Computed values

compound  space group  case  theory  remark  result  experiment
BaLaNiSbO6  Cm  lattice fixed to that of BaLaNiBiO6  PBEsol+DMFT  -  largest paramagnetic-state d-shell local moment at long times 1.871 μ_B; instantaneous d-shell moment (maximum over sites) 1.909 μ_B  -
Ru3CoNiSi5  P4mm  at a pressure of 8 GPa  r²SCAN  -  calculated energy gap 0.0 eV  -
Ta2Mo2CN3  P3m1  uniaxial strain ε = +1% along [0001]  r²SCAN  -  lattice parameter a 2.903 Å; unit-cell edge length c 11.65 Å; mass density 11.87 g/cc; average nearest-neighbor distance 2.201 Å; minimum first-shell coordination distance d_min of C 2.178 Å; distance from carbon to the furthest atom in its first coordination sphere 2.246 Å  -
BaGaGeF  P4/nmm  -  HSE  doubtful  density of states within about 0.2 eV of the Fermi energy 0.073 states/eV per atom  -
AgReO4  I41cd  -  PBE0  doubtful: the cell isn't fully relaxed  elastic stiffness constant C33 65.88 GPa; elastic stiffness constant C44 6.61 GPa; Poisson's ratio (Hill) 0.384; aggregate compressional wave velocity VP 2.311 km s⁻¹; transverse elastic wave velocity in the polycrystal 1.004 km s⁻¹; Debye characteristic temperature from elastic data 128.1 K  -
TiTa2MoO6  R3  -  MACE-MPA-0 (machine-learned potential)  doubtful: it relaxed to a cell whose proportions differ from the given one's by over 8%; without LO-TO splitting  maximum zone-center phonon frequency (no LO-TO splitting) 604 1/cm  -
CsTiI3  P63/mmc  (10-10)-plane biaxial strain: -1%  MACE-MPA-0 (machine-learned potential)  -  volume 41 Å3/atom  -
6H-ZnS  P63mc  +3% uniaxial strain along [11-20], other dimensions held  HSE  -  electron effective mass 0.19 mₑ  unstrained ZnS (F-43m): electron mass 0.2 m_e (infrared cyclotron resonance in pulsed fields)
HfTiO4  P-4m2  -  GW (G0W0 from PBE)  -  calculated energy gap 4.0 eV  HfTiO4 (orthorhombic, Pbcn): optical gap 3.42 eV (film, as deposited, indirect allowed transition, XPS Hf:Ti 0.48:0.52, optical absorption)
ordered GaSb0.25As0.75  P63mc  -  r²SCAN  -  Debye characteristic temperature from elastic data 322.3 K  -
Cs2WBr6  Fm-3m  -  PBEsol+U  -  B0 12 GPa  -
Mn2CoGe  P4/mmm  (001)-plane biaxial strain: +1.5%  GGA-PBEsol  -  mean in-plane stress (negative in compression) 4.108 GPa  -
Zr4VN5  R-3m  -  PET-OMAD-S (machine-learned potential)  -  GH 130.3 GPa; E_VRH 332.9 GPa; elastic stiffness constant C11 402.0 GPa; elastic stiffness constant C12 151.5 GPa; elastic stiffness constant C13 190.3 GPa; elastic stiffness constant C33 378.5 GPa  -
UPtAs2  P4/nmm  -  HSE  -  magnetic moment 0.5 Bohr magnetons per atom  -
ScAg2O4  I41/a  +0.75% uniaxial strain along [001]  r²SCAN  -  avg. transverse strain εT -0.228 %  -
RbAuF6  R-3  -  SevenNet-0 (machine-learned potential)  -  E_f -1.5 eV atom⁻¹  -
Sr4As2ClBr  Imma  -  r²SCAN  -  electron effective mass 0.40 mₑ  -
NbMoAuAl5  Pmm2  -  BEEF-vdW  -  volume 16 Å3/atom  -
NiCu6  Fmmm  -  r²SCAN  -  E_f 0.1 eV atom⁻¹  -
KCuBi2O2S2  P-4m2  -  rev-vdW-DF2  -  E_f -0.7 eV atom⁻¹  -
Ag3TlZrS4  P-43m  -  PET-OMAD-S (machine-learned potential)  -  volume 26 Å3/atom  -
Sc2S2Te  P-3m1  -  r²SCAN  -  E_f -1.8 eV atom⁻¹  -
Cd3Be2S5  Imm2  lattice fixed to that of Cd3Be2Se5  r²SCAN  -  calculated direct band gap 1.889 eV  -
C4H9As7  P21/m  -  optB88-vdW  doubtful: it includes the strain energy of another functional's geometry  E_f 0.3 eV atom⁻¹  -
Y2Ga2Ge2N  I4/mmm  at 5 GPa  r²SCAN  -  volume 18 Å3/atom  -
beta-cristobalite SiO2  I-42d  -  HSE  -  calculated energy gap 7.6 eV  SiO2 (quartz, P3121): band gap 9.0 eV (approximate)
InSe  I4/mmm  (001)-plane biaxial strain: +1%  HSE  doubtful  calculated direct band gap 1.576 eV  unstrained InSe (rhombohedral, R3m): smallest direct gap 1.35 eV
perovskite CdTiO3  Pnma  uniaxial strain ε = +0.8% along [001]  M08-SO  -  calculated energy gap 7.0 eV  unstrained CdTiO3 (Pnma): band gap 2.8 eV (powder, diffuse reflectance)
Sr2Pt3LiSn4  P-4m2  -  SOGGA  -  E_f -0.7 eV atom⁻¹  -
TiMoTaO6  P-31c  -  HSE  -  max. atomic spin moment ms 2.509 μ_B  -
Fe5Pt6Pd  Cmmm  FM  GGA-PBEsol  -  density of states within about 0.4 eV of the Fermi energy 0.866 states/eV per atom; near-EF spin polarization -30.71 %; max. atomic spin moment ms 2.986 μ_B  -
Ca4Ag3Ge  R-3m  -  SevenNet-l3i5 (machine-learned potential)  -  volume 25 Å3/atom  -